Computed values

Within SevenNet-0 (machine-learned potential), LaYAl2O6 in P4/mmm is found to have a lowest zone-center optical phonon frequency (negative if imaginary) of -85.93 cm-1.

Within DFT-PBEsol, Cd4TeS3 in P-43m, cubic (+1.6% [111] uniaxial strain) is found to have a lowest zone-center optical phonon frequency (negative if imaginary) of 46.03 cm-1.

A two-dimensional (2D) nanosheet of ZrSnSe4 (in-plane εxx = εyy = -2.4%) was studied in PET-OMat-S (machine-learned potential), where its lowest zone-center optical phonon frequency (negative if imaginary) equals 15.71 cm-1.

Within PBE+D3(BJ), Cd2SSe in P-4m2, tetragonal (+3.6% [100]/[001] shear strain) is found to have a lowest zone-center optical phonon frequency (negative if imaginary) of 42.82 cm-1.

HfGeN2 in P4/mmm was studied in PET-OMat-S (machine-learned potential), where its lowest zone-center optical phonon frequency (negative if imaginary) equals -214.5 cm-1.

TiTaW2 in Pmmm, orthorhombic was studied in PET-OMAD-S (machine-learned potential), where its lowest zone-center optical phonon frequency (negative if imaginary) equals 114.2 cm-1.

Eu3GaO in Pm-3m, cubic was studied in SevenNet-0 (machine-learned potential), where its lowest zone-center optical phonon frequency (negative if imaginary) equals 46.97 cm-1.

beta-silicon nitride (under 5 GPa) was studied in DFT (r2SCAN), where its lowest zone-center optical phonon frequency (negative if imaginary) equals 181.7 cm-1.

Within GFN1-xTB (tight binding), SnGeSi3 in R3m is found to have a lowest zone-center optical phonon frequency (negative if imaginary) of 31.84 cm-1.

CaNi2Se4 in Fd-3m, cubic was studied in MACE-MPA-0 (machine-learned potential), where its lowest zone-center optical phonon frequency (negative if imaginary) equals 40.34 cm-1.

WC-type niobium nitride (+0.75% equibiaxial strain in (0001)) was studied in SevenNet-0 (machine-learned potential), where its lowest zone-center optical phonon frequency (negative if imaginary) equals 475.3 cm-1.

calcium fluoride in Pmc2_1, orthorhombic was studied in DFT-PBEsol, where its lowest zone-center optical phonon frequency (negative if imaginary) equals 105.8 cm-1, its ⟨ε∞⟩ equals 2.309 and its n_avg (long-wavelength limit, mean over directions) equals 1.519. In the lab, CaF2 (Fm-3m) shows a refractive index of 1.434 (average index). In the lab, CaF2 (fluorite, Fm-3m) shows an electronic permittivity of 2.05 (300 K, FT-IR reflectivity and transmittance with Lorentz fit).

Within CHGNet 0.3.0 (machine-learned potential), K2La2Zr3O10 in I4/mmm is found to have a lowest zone-center optical phonon frequency (negative if imaginary) of -105.2 cm-1.

PbCdSeTe in R3m, rhombohedral was studied in PET-MAD-S 1.6 (machine-learned potential), where its lowest zone-center optical phonon frequency (negative if imaginary) equals 52.40 cm-1.

Within DFT (LDA), cubic perovskite potassium germanium iodide is found to have a lowest zone-center optical phonon frequency (negative if imaginary) of -36.13 cm-1.

Hf2Au in I4/mmm, tetragonal was studied in DFT (r2SCAN), where its lowest zone-center optical phonon frequency (negative if imaginary) equals 80.36 cm-1.